Calculated properties

Formula	Space group	Case	Method	Cell volume per atom [Å^3/atom]	experiment
Sn₂Si₃Ge₃	Pm	[001] axis strained uniaxially by +1%	GFN1-xTB (tight binding)	25.2	-
YHBrI	P6₃mc	-	r²SCAN+D3(BJ)	24.4	-
LiH₃N₃C₃O₃Cl	R3m	-	OFR2	11.4	volume 11.57 Å³/atom (298 K, diffraction)
SnMoS3Te	P3m1	-	rVV10	24.0	-
SnGe₃Si₈	P3m1	-	PBEsol	21.7	-
Al2Te2ClI	P1	-	PET-MAD-S 1.6+D3(BJ) (machine-learned potential)	34.2	-
NbW3	Pm-3n	-	r2SCAN	16.7	-
GeSc₂STe₃	R3m	-0.5% equibiaxial strain in (0001)	rVV10	26.9	-